## ZnInSn [F-43m], (110) surface plane, film 4.6 angstroms in thickness
HSE06 hybrid DFT results
remark: doubtful: it includes the strain energy of another functional's geometry
surface energy: 0.48 J/m²

## ordered GaP0.6As0.4 [Imm2], (100) surface plane, film 3.9 angstroms in thickness
HSE06 hybrid DFT results
computed band gap: 2.50 eV
observed: bulk GaP0.6As0.4 (alloy, F-43m): band gap = 2.1 eV (300 K)

## MgSbSe3 [R-3]
r²SCAN+D3(BJ) results
energy of formation: -0.60 eV per atom

## CaNi2Ga2 [I4/mmm]
MACE-MPA-0 (machine-learned potential) results
lowest optical phonon at the zone centre (negative if imaginary): 101.1 cm⁻¹

## Au5Ag [Cmmm], Mg at the Ag position, 1 out of 6
r2SCAN meta-GGA results
density of states within about 0.4 eV of the Fermi level: 0.258 states/eV per atom

## ZnInAsSe [R3m], (11-20) surface plane, film 8.3 angstroms in thickness
HSE06 hybrid DFT results
electron affinity: 3.76 eV

## CdMgHg2S3Se [Pm]
r2SCAN meta-GGA results
volume: 25.9 Å³ per atom

## Ba2BiNbO6 [I4/m], neutral Nb-on-Bi antisite, 40-atom cell
HISS results
computed gap between filled and empty levels: 0.000 eV
net spin moment of the cell: 2 μB
largest spin moment on one atom: 0.811 μB

## K2TaNbO6 [Cm], neutral K monovacancy (site 1 of 2), 30-atom supercell
GGA-PBEsol results
remark: doubtful
net spin moment of the cell: 0.294 μB
largest spin moment on one atom: 0.021 μB

## YMn3Al2Ga2O12 [C2/m]
HSE06 hybrid DFT results
remark: not the ground state
shear modulus (Hill average): 128.2 GPa
Young's modulus (Hill average): 323.7 GPa
largest spin moment on one atom: 3.520 μB
energy of mixing from YMn3Al4O12 and YMn3Ga4O12 in the Im-3 structure: 4.081 meV/atom
Poisson's ratio (Hill average): 0.263
longitudinal speed of sound in a polycrystal: 8.460 km/s

## LaFeGe3 [I4mm], (100) surface plane, film 4.3 angstroms in thickness
GGA-PBEsol results
mean distance to the nearest neighbour: 2.554 Å
distance between the film's outermost nuclei: 2.415 Å
shortest distance between two atoms: 2.382 Å

## Sc2GaAlN4 [Pm], neutral Sc monovacancy (site 1 of 2), 32-atom supercell
r²SCAN+D3(BJ) results
net spin moment of the cell: 3 μB
largest spin moment on one atom: 0.657 μB

## GaAlAs2 [P3m1], neutral Al vacancy (site 2 of 3), 36-atom cell, from the pure elements
GGA-PBEsol results
remark: doubtful
defect formation energy: 3.70 eV

## Hf3FeN [Cmcm], Ga at the Fe position, 1 out of 6
r2SCAN meta-GGA results
remark: doubtful
substitution energy: -1.05 eV

## Pb4S2SeTe [C2/m], (100) surface, 14.0 Å film
r2SCAN meta-GGA results
ionization potential: 5.53 eV

## CoAg2Cu3 [P-3m1], (10-10) surface plane, film 9.2 angstroms in thickness
GGA-PBEsol results
work function: 4.53 eV

## Zr4CO [Pnc2], neutral Zr monovacancy (next to 1 C and 2 O), 24-atom supercell
optPBE-vdW results
density of states within about 0.4 eV of the Fermi level: 0.755 states/eV per atom

## Ag6Cu5Al [Amm2], neutral Cu monovacancy (next to 4 Ag and 8 Cu), 36-atom supercell
DFT-LDA results
density of states within about 0.4 eV of the Fermi level: 0.309 states/eV per atom

## V2W3N5 [Cm], neutral O in an interstitial position, 30-atom supercell
r2SCAN meta-GGA results
largest shift of a host atom: 0.616 Å

## BaAu3Ge [C2/m]
GGA-PBEsol results
density of states within about 0.4 eV of the Fermi level: 0.383 states/eV per atom

## TiTa3Nb2C3 [P3m1], neutral C monovacancy (site 1 of 3), 36-atom supercell
r2SCAN meta-GGA results
mean outward shift of the defect site's first shell of neighbours: 0.025 Å
largest shift of a host atom: 0.029 Å

## SrMgLaIn, (110) film, about 14 Å thick
GGA-PBEsol results
computed band gap: 0.00 eV

## MoGeSi [P4/nmm], (100) surface, 8.5 Å film
r²SCAN+SOC results
remark: doubtful: it includes the strain energy of another functional's geometry
surface energy: 2.12 J/m²

## Sc4CN [C2/m], neutral Sc monovacancy (next to 2 C and 1 N), 36-atom supercell
r2SCAN meta-GGA results
mean outward shift of the defect site's first shell of neighbours: 0.184 Å
largest shift of a host atom: 0.210 Å